| Formula | Space group | System | Method | Remark | Result | measured |
|---|---|---|---|---|---|---|
| monoclinic ordered Cs0.5Rb0.5ScSe2 | C2/m | - | PBE0 | - | calculated direct band gap 3.163 eV | - |
| hexagonal La2O2S | P-3m1 | +2.25% shear strain between [11-20] and [1-100] | MACE-MPA-0 (machine-learned potential) | - | E_strain 1.226 meV/atom; shear component of the stress tensor 0.878 GPa | - |
| trigonal MgCdZnO3 | P3m1 | +2% (11-20) biaxial strain | LDA | - | calculated direct band gap 0.813 eV | - |
| trigonal LiPdGaF6 | P-31c | +2% (0001) biaxial strain | r2SCAN | - | lattice parameter a 5.167 Å; c-axis lattice parameter 8.937 Å; mass density 4.774 g cm⁻³; avg. NN distance rNN 1.950 Å; d_min(Li–first shell) 2.017 Å; longest Li–neighbour distance in the first coordination sphere 2.017 Å | unstrained LiPdGaF6 (P-31c): a = 5.057, c = 9.237 Å (single crystal, single-crystal four-circle diffractometry) |
| rhombohedral Ge2BiSb3Te8 | R3m | - | PET-MAD-S 1.6 (machine-learned potential) | - | Hill-averaged shear modulus GH 14.25 GPa; isotropic Young's modulus in the Voigt–Reuss–Hill (VRH) scheme 38.61 GPa; elastic constant C11 65.17 GPa; elastic constant C12 30.07 GPa; elastic constant C13 37.74 GPa; elastic constant C33 57.98 GPa | - |
| cubic LaN | Fm-3m | lattice fixed to that of PrN | MACE-MPA-0 (machine-learned potential) | - | B0 158 GPa | LaN (rocksalt (B1), Fm-3m): bulk modulus 135 GPa (powder, 300 K, high-pressure XRD) |
| rhombohedral NiAl | R-3m | lattice fixed to that of NiPt | PBE | - | ρ0λ within the basal plane 8.878 10⁻¹⁶ Ω m²; ρ × λ parallel to the c axis 7.663 10⁻¹⁶ Ω m² | - |
| trigonal VW2NbS8 | P3m1 | +2.25% (0001) biaxial strain | PBE+D3(BJ) | - | maximum spin magnetic moment on a single atom 0.815 μB; E_strain 13.89 meV/atom; direction-averaged in-plane stress σip (positive for tension) 5.629 GPa | - |
| tetragonal KSnClI2 | P4/mmm | P = 4 GPa | PBE+D3(BJ) | - | cell volume per atom 36.1 A^3/atom | - |
| η-AuSn4 | Ccce | (010) biaxial strain, ε∥ = +1.5%, ε⊥ = 0 | PBEsol | - | DOS within ~0.2 eV of EF 0.468 states/eV per atom; E_strain 4.522 meV/atom; direction-averaged in-plane stress σip (positive for tension) 1.920 GPa | - |
| Na4TeO5 | P-1 | +3.6% biaxial strain in the (001) plane, other dimensions held | MACE-MPA-0 (machine-learned potential) | - | E_strain 11.21 meV/atom; direction-averaged in-plane stress σip (positive for tension) 3.449 GPa | - |
| rhombohedral ordered CuSn0.5Ge0.5O3 | R3 | - | PBEsol | without LO-TO splitting | highest-frequency Γ mode without LO–TO splitting 655 cm^-1 | - |
| monoclinic ordered WSe1.75Te0.25 | Pm | +1.6% (001) biaxial strain | PBE+D3(BJ) | - | E_strain 6.826 meV/atom; direction-averaged in-plane stress σip (positive for tension) 3.322 GPa | - |
| rock-salt InN | Fm-3m | +0.8% biaxial strain in the (001) plane | GFN1-xTB (tight binding) | - | E_strain 1.945 meV/atom; direction-averaged in-plane stress σip (positive for tension) 2.446 GPa | - |
| cubic AgCo3 | Pm-3m | - | MACE-MPA-0 (machine-learned potential) | - | longitudinal wave velocity of the polycrystalline aggregate 5.325 km/s; transverse wave speed cT in a polycrystalline solid 2.801 km/s; Debye temperature from elastic constants 400.4 K | - |
| Ta6PtPd | P4/mmm | - | PBE | - | DOS within ~0.2 eV of EF 0.960 states/eV per atom | - |
| tetragonal KInClBr | P4mm | lattice fixed to that of TlInClBr | GW (G0W0@PBE) | - | calculated direct band gap 4.275 eV | - |
| orthorhombic ordered Hf0.25Zr0.25Ti0.5Si2 | Amm2 | - | PBEsol | - | frequency of the lowest Γ-point optical mode (negative values denote imaginary frequencies) 145.4 cm^-1 | - |
| GeHf3O8 | Cmcm | - | MACE-MPA-0 (machine-learned potential) | - | E − E(Pmmm ordering) -13.81 meV/atom | - |
| In2Ga3N5 | R3m | -1% biaxial strain in the (0001) plane | SCAN | - | calculated electronic band gap 0.42 eV | In2Ga3N5 (alloy, P63mc): band gap 2.05 eV (film, optical transmission) |
| monoclinic ordered GaP0.25As0.5Sb0.25 | Pm | - | PBE+D3 | doubtful: the gap is so narrow that the bands may be crossed or inverted | calculated direct band gap 0.139 eV | - |
| cubic Mo3Ni | Pm-3m | - | PET-OMat-S (machine-learned potential) | - | heat of formation 0.11 eV atom⁻¹ | - |
| tetragonal Sr2MnO3F | P4/nmm | - | PBE+U | - | lattice parameter a 3.853 Å; c-axis lattice parameter 13.58 Å | - |
| cubic perovskite LaCoO3 | - | - | LDA | doubtful: the result may owe much to the strain of another method's geometry | magnetic moment per atom 0.31 μB/atom | LaCoO3 (phase not stated): saturation moment per atom 0.14 μB (film, 10 K, epitaxially strained on LSAT(111)) |